Compound & Space group & Case & Theory & Atomic volume [Å³ per atom] & expt. \\
\hline
In$_5$Sn & Cmmm & - & PBEsol & 26 & - \\
ordered GaP$_{0.5}$Sb$_{0.5}$ & R3m & ε_[0001] = +1.2%, uniaxial & BEEF-vdW & 26 & - \\
ordered In$_{0.25}$Ga$_{0.75}$P$_{0.25}$Sb$_{0.5}$As$_{0.25}$ & Pmm2 & - & r²SCAN+D3(BJ)-ATM & 26 & - \\
fluorite-type PtSn2 & Fm-3m & +2% biaxial strain in the (111) plane & PET-OMAD-S (machine-learned potential) & 23 & unstrained PtSn2 (Fm-3m): volume 22.19 Å³/atom (diffraction) \\
GePd$_6$Si$_2$ & P$\bar{6}$2m & - & HISS & 14 & - \\
Pt6AlGe & I-42m & - & MACE-MPA-0 (machine-learned potential) & 15 & - \\
rhombohedral BaBiO$_3$ & R$\bar{3}$ & biaxially strained by +0.75% in the (11$\bar{2}$0) plane & PBEsol & 16 & unstrained BaBiO3 (R-3): volume 16.52 Å³/atom (diffraction) \\
AlInO$_3$ & R3m & - & LAK & 11 & - \\
Fe2NiB2 & P2/m & - & r²SCAN & 9 & - \\
ordered Ge$_{1.5}$Si$_{1.5}$C & Pmm2 & under 1.5 GPa & PBEsol & 16 & - \\
ZrTaNb2 & Fm-3m & - & optB88-vdW & 19 & - \\
LiO$_6$Sc$_2$Ta & P2$_1$/c & - & PBEsol & 11 & - \\